monoclinic Li3BrICl (#9), +1.5% biaxial strain in the (100) plane, other dimensions held by DFT (PBEsol) => lowest optical phonon at the zone centre (negative if imaginary) 35.68 cm⁻¹, mean electronic relative permittivity 2.923, long-wavelength refractive index (mean over directions) 1.710
rhombohedral ScCoH6 (#166) by PBEsol+DMFT => calculated band gap 0.30 eV
tetragonal La3ZnCd2 (#123) by PET-MAD-S 1.6 (machine-learned potential) => shear modulus (Hill average) 9.99 GPa, Young's modulus (Hill average) 27.93 GPa, elastic constant C11 48.53 GPa, elastic constant C12 42.23 GPa, elastic constant C13 44.08 GPa, elastic constant C33 50.97 GPa
6H-SiC (P63mc), +1.6% biaxial strain in the (0001) plane by MEAM (force field) => volume 10.6 Å³ per atom; vs measured: unstrained SiC (6-layer polytype, P63mc): volume = 10.36 Å³/atom (diffraction)
Sc2InGaN4 (Amm2) by DFT (PBEsol) => volume 13.8 Å³ per atom
monoclinic Al2Ga2GeAs2Se (#5) by hybrid DFT (HSE06) => highest zone-centre vibration of the computed cell 381.2 cm⁻¹, energy of mixing from Ga4GeAs2Se and Al4GeAs2Se in the I-42m structure 0.101 meV/atom
rhombohedral MgLaAgAu (#160) by DFT (PBEsol) => calculated band gap 0.00 eV
ScZnPO (R-3m) by DFT (LDA) => volume 14.0 Å³ per atom